| crystal | space group | system | method | remark | result | experimental value |
|---|---|---|---|---|---|---|
| Fe | Fm-3m, no. 225 | +1.6% biaxial strain in the (001) plane | PET-OMAD-S (machine-learned potential) | - | average volume per atom 10.0 Å^3/atom | unstrained Fe (Im-3m): volume = 11.73 Å³/atom (diffraction) |
| ordered PbZr0.5Ti0.5O3 | Pmm2, no. 25 | +1.5% uniaxial strain along [100], other dimensions held | GGA-PBEsol | - | average nearest-neighbor distance ⟨dNN⟩ 2.035 Å; minimum first-shell coordination distance d_min of Zr 1.966 Å; maximum first-shell bond length around zirconium 2.308 Å | - |
| MgCdS2 | R3m | +1% biaxial strain in the (0001) plane | RPBE | - | lowest Γ-point phonon frequency excluding acoustic modes (imaginary reported as negative) 62.36 cm-1 | - |
| ordered In0.75Ga0.125Al0.125N | P3m1, no. 156 | - | HSE06@PBE | - | theoretical minimum direct energy gap 1.304 eV | - |
| LuV4Fe2Si6 | Immm, no. 71 | - | GGA-PBE | - | E_form -0.46 eV/atom | - |
| wurtzite ZnSe | P63mc, no. 186 | - | GW (G0W0 from PBE) | - | theoretical Eg 2.15 eV | band gap = 2.8 eV (wurtzite, 0 K, direct) |
| HfNb2CN2 | P-3m1, no. 164 | on the lattice of TiNb2CN2 | GGA-PBE | - | ρλ along the c-axis 8.264 10⁻¹⁶ Ω m² | - |
| ordered WS1.75Se0.25 | P3m1, no. 156 | +1.6% biaxial strain in the (0001) plane | PET-OMat-S+D3(BJ) (machine-learned potential) | - | average volume per atom 18.4 Å^3/atom | - |
| ordered Sr0.5Ca0.5HfO3 | Amm2, no. 38 | - | GGA-PBEsol | - | average volume per atom 12.7 Å^3/atom | - |
| YMoSi | P4/nmm, no. 129 | on the lattice of YMnSi | GGA-PBEsol | - | electronic DOS in a window of about ±0.2 eV centered on the Fermi energy 0.888 states/eV per atom | - |
| Cu2Te | I41/amd, no. 141 | - | revTPSS | doubtful: it includes the strain energy of another functional's geometry | E_form 0.31 eV/atom | Cu2Te (phase not stated): formation enthalpy = -10 kcal/mol (298 K) |
| PbZnO2 | P4/nmm, no. 129 | +3% biaxial strain in the (001) plane, other dimensions held | GGA-PBEsol | doubtful: the gap is so narrow that the bands may be inverted | electron effective mass m* 0.24 m₀ | - |
| Al2Sn | I4/mmm | on the lattice of Al2Pb | r²SCAN | doubtful | electronic DOS in a window of about ±0.2 eV centered on the Fermi energy 0.440 states/eV per atom | - |
| KLaHf2O6 | Amm2, no. 38 | at 4 GPa | SevenNet-0+D3(BJ) (machine-learned potential) | - | average volume per atom 13.5 Å^3/atom | - |
| Pt5PdGe2Si | Amm2 | +2.4% biaxial strain in the (001) plane | r2SCAN+rVV10 | - | electronic DOS in a window of about ±0.2 eV centered on the Fermi energy 0.200 states/eV per atom | - |
| ScInO3 | R3c, no. 161 | +1% biaxial strain in the (10-10) plane | GGA-PBEsol | without LO-TO splitting | ω_max(Γ) 616 cm-1 | - |
| ordered Sn0.5Si1.5GeC | P3m1, no. 156 | - | GGA-PBEsol | - | average volume per atom 15.6 Å^3/atom | - |
| ordered In0.5Sc0.25Al0.25N | Cm, no. 8 | -2% uniaxial strain along [100] | AM05 | - | electron effective mass m* 0.20 m₀ | - |
| FeNiB2 | Pmn21, no. 31 | -2% biaxial strain in the (001) plane | SevenNet-0 (machine-learned potential) | - | energy relative to the unstrained structure 6.117 meV per atom; mean in-plane stress σ∥ (positive = tensile) -6.317 GPa | - |
| cubic perovskite BaTiO3 | - | - | HSE03 | - | theoretical minimum direct energy gap 3.038 eV | band gap = 3.41 eV (thermal gap from high-temperature equilibrium conductivity (above 600 C), conductivity minimum vs PO2) |
| PtS2 | P-3m1, no. 164 | -0.8% biaxial strain in the (0001) plane | PET-MAD-S 1.6+D3(BJ) (machine-learned potential) | doubtful: it relaxed to a cell whose proportions differ from the given one's by over 8% | energy relative to the unstrained structure 1.359 meV per atom; mean in-plane stress σ∥ (positive = tensile) -1.467 GPa | - |
| Cd3SeTe2 | P63mc, no. 186 | - | GGA-PBE | without LO-TO splitting | ω_max(Γ) 180 cm-1 | - |
| AuGaBr4 | C2/m, no. 12 | at 3 GPa | PBE+D3 | - | average volume per atom 25.7 Å^3/atom | - |
| Ba2SnTiO6 | P4/mmm, no. 123 | - | r²SCAN | - | unit-cell parameter a 4.074 Å; c lattice constant 8.114 Å; D_calc 6.623 g/cm³; average nearest-neighbor distance ⟨dNN⟩ 2.172 Å; minimum first-shell coordination distance d_min of Sn 2.037 Å; maximum first-shell bond length around tin 2.101 Å | - |